In experiments on LiGaGe (hexagonal, P63mc), the density is 4.84 g/cm³ (from lattice constants). Calculations on LiGaGe (F-43m) with PBEsol yield an a of 5.974 Å, a volumetric mass density of 4.651 g/cm^3, a mean nearest-neighbour (NN) spacing of 2.587 Å and an average bond length from Ge to its 4 closest atoms of 2.587 Å.

Experiment gives Cu2FeGeS4 (I-42m) an ordered moment of 3.5 μB (for Fe, give or take 0.3, at 4.2 K, by neutron diffraction, on a powder). Calculations on Cu2FeGeS4 (Fmm2) with PBEsol yield a maximum site-projected spin moment of 3.326 μB.

Calculations on a sheet of GeCrTe3 with PBE yield an a of 6.911 Å and a thickness t measured between outermost atomic centres of 3.460 Å.

With PBEsol, we obtain for the BeTa2 (101) surface (I4/mcm) (5.6 Å slab) a mean nearest-neighbour (NN) spacing of 2.435 Å, a film thickness (nucleus to nucleus) of 4.150 Å and a shortest interatomic distance d_min of 2.348 Å.